Calculated properties

In experiments on RuBr3 (BiI3-type honeycomb, R-3), the ordered moment is 0.74 μB (for Ru, 3 K, neutron powder diffraction). WC gives monoclinic RuBr3 [C2/m, No. 12] a largest spin moment on one atom of 0.697 μB.

DFT (PBEsol) gives NiP2O6 [C2/m] (on the lattice of NiV2O6) a largest spin moment on one atom of 1.607 μB.

r2SCAN meta-GGA gives trigonal Ga2Fe2S5 [P-3m1, No. 164] (+2.4% uniaxial strain parallel to [11-20]) (remark: not the ground state) a largest spin moment on one atom of 3.556 μB.

PBEsol+SOC predicts that monoclinic Sn2VI6 [C2/m, No. 12] has a largest spin moment on one atom of 2.613 μB and a largest orbital moment on one atom, in size of 0.037 μB.

N12-SX gives rhombohedral AuFeF6 [R-3, No. 148] a largest spin moment on one atom of 4.149 μB.

Measurements on MnS (α, Fm-3m) find an ordered moment of 5 μB (for Mn, 4.2 K). PBEsol+SOC gives tetragonal MnS [I-4m2, No. 119] a largest spin moment on one atom of 3.845 μB and a largest orbital moment on one atom, in size of 0.006 μB.

DFT (PBEsol) gives Cs2MoOBr5 [I4mm] (+3% biaxial strain in the (001) plane, other dimensions held) a largest spin moment on one atom of 0.438 μB, an energy relative to the unstrained cell of 3.682 meV/atom and a mean in-plane stress, positive in tension of 0.541 GPa.

r²SCAN+rVV10 predicts that rhombohedral Ni3PtO6 [R3, No. 146] (+2% (0001) biaxial strain) has a largest spin moment on one atom of 1.608 μB, an energy relative to the unstrained cell of 8.409 meV/atom and a mean in-plane stress, positive in tension of 6.949 GPa.

DFT-LDA predicts that rhombohedral SnMn2CdO6 [R3, No. 146] has a largest spin moment on one atom of 4.128 μB.

r2SCAN meta-GGA gives cubic AlCoMn2 [F-43m, No. 216] (+3% biaxial (110) strain at constant perpendicular cell length) (remark: doubtful: the run may have ended in a false, metastable or unconverged electronic or spin state) a largest spin moment on one atom of 3.713 μB.

HSE06+D3 predicts that α-oxygen (O) has a largest spin moment on one atom of 0.831 μB.

r2SCAN meta-GGA predicts that tetragonal Ga2NiSe4 [I-42m, No. 121] has a largest spin moment on one atom of 1.279 μB.

HSE06 hybrid DFT predicts that monoclinic MoI3 [C2/m, No. 12] has a largest spin moment on one atom of 2.523 μB.

HSE06 hybrid DFT gives monoclinic IrLi4O4 [C2/m, No. 12] (remark: not the ground state) a largest spin moment on one atom of 1.464 μB.

HSE06 hybrid DFT predicts that monoclinic Mn4BeSe2Te3 [Cm, No. 8] (remark: not the ground state) has a largest spin moment on one atom of 4.660 μB.

optB88-vdW+U gives rhombohedral MnMgC2O6 [R-3, No. 148] a largest spin moment on one atom of 4.663 μB.